DFT results

LDA run on C16H12N8Se2 (P-1), under 4.5 GPa finished: hole effective mass mh* harmonically averaged over directions = 2.293 m₀
r²SCAN run on ScHf2VC4 (P2/m), biaxially strained by -4.5% in the (010) plane finished: first-shell C bond distance (max.) = 2.295 Å, out-of-plane strain normal to (010) = 2.575 %
r2SCAN+SOC run on ScHfAu4Si2 (Amm2), -2.4% biaxial strain in the (001) plane, other dimensions held finished: computed energy gap = 0.0 eV
HSEsol run on CdSbO2F (P21/m) finished: computed energy gap = 3.0 eV
PBEsol run on ScB3N4 (Amm2), Imm2-type ordering finished: R(589 nm) = 23.22 %, refractive index at 589 nm = 2.854, absorption index k at 589 nm = 0.122, refractive index at 193 nm = 2.465
PBEsol run on Sr2NiTaO6 (Fm-3m) finished: magnetic moment = 0.1 μB/atom
HSE06 run on Sc3GeN (Pm-3m), under 12 GPa finished: volume = 15 A^3/atom
PBEsol+D3(BJ) run on C10H6Br2CuI4N2 (P-1) finished: maximum atom-resolved spin moment = 0.445 μB
MEAM (force field) run on rock-salt titanium(IV) carbide finished: volume = 11 A^3/atom [experimental value: volume 10.13 Å³/atom (diffraction)]
PET-OMat-S (machine-learned potential) run on NbVNi4 (Pmmn) finished: E_f = -0.2 eV/atom
MACE-MPA-0 (machine-learned potential) run on Pb4MnSe2Te3 (I4mm), biaxially strained by -2.4% in the (001) plane (remark: not the ground state) finished: E_strained − E_unstrained = 11.13 meV/atom, average in-plane stress (σxx + σyy)/2 (tensile > 0) = -2.187 GPa
vdW-DF-C09 run on LaAu5 (F-43m) finished: E_f = -0.5 eV/atom
PBEsol run on IrCu3 (C2/m) finished: volume = 12 A^3/atom
AM05 run on RbMgAuTe2 (Cmme) finished: volume = 34 A^3/atom
HISS run on WCr2PtC (P4/mmm), +1% biaxial strain parallel to (001), zero out-of-plane strain finished: magnetic moment = 0.1 μB/atom
PET-OMat-S (machine-learned potential) run on VMoB (Cmcm) finished: arithmetic mean of the Voigt and Reuss shear moduli = 142.1 GPa, aggregate Young's modulus Y (VRH) = 359.3 GPa, VRH Poisson's ratio = 0.265, polycrystalline longitudinal sound velocity = 7.616 km/s, isotropic aggregate VS = 4.308 km/s, Debye temperature from elastic constants = 633.7 K
HSE06 run on YbPt (Pm-3m), biaxially strained by -1.2% in the (111) plane (remark: doubtful) finished: computed energy gap = 0.3 eV
HSE06 run on Rh2CoGe (I4/mmm) finished: DOS within ~0.2 eV of EF = 0.256 states/eV per atom, DOS spin polarization near EF = 8.70 %, maximum atom-resolved spin moment = 2.236 μB
HSE06 run on Ca2Al3Ga5 (Amm2), +1% biaxial strain in the (010) plane finished: computed energy gap = 0.0 eV
optB88-vdW run on Au3Sn4 (R-3m) finished: DOS within ~0.2 eV of EF = 0.447 states/eV per atom
SCAN run on SnGe3Si6 (Imm2) (remark: doubtful: the gap is so narrow that the bands may be inverted) finished: hole effective mass mh* harmonically averaged over directions = 0.175 m₀
WC run on CuAl6 (C2/m), under 15 GPa finished: DOS within ~0.2 eV of EF = 0.305 states/eV per atom
MACE-MPA-0 (machine-learned potential) run on Ag2HgGeTe4 (Pmn21) finished: arithmetic mean of the Voigt and Reuss shear moduli = 10.72 GPa, aggregate Young's modulus Y (VRH) = 28.97 GPa, VRH Poisson's ratio = 0.352, polycrystalline longitudinal sound velocity = 2.755 km/s, isotropic aggregate VS = 1.317 km/s, Debye temperature from elastic constants = 136.7 K
r²SCAN run on Hf2Ta2C3 (C2/m) finished: unit-cell parameter a = 10.81 Å, length of lattice vector b = 3.224 Å, c = 5.484 Å, D_calc = 13.50 g/cm³, mean nearest-neighbour distance = 2.192 Å, conventional unit-cell parameter β = 103.7 deg